Simulation summary

formula & symmetry & theory & volume [Å³ per atom] & measured \\
\hline
CeHf7O16 & P-42m & DFT-r2SCAN & 14.5 & - \\
rhombohedral FrPbAt$_3$ & R$\bar{3}$c & r²SCAN+rVV10 & 51.8 & - \\
cubic K$_2$HfReO$_6$ & Fm$\bar{3}$m & r²SCAN+rVV10 & 12.6 & - \\
pyrochlore Sn$_2$Ta$_2$O$_7$ & - & HSEsol & 13.3 & volume 13.04 Å³/atom (diffraction) \\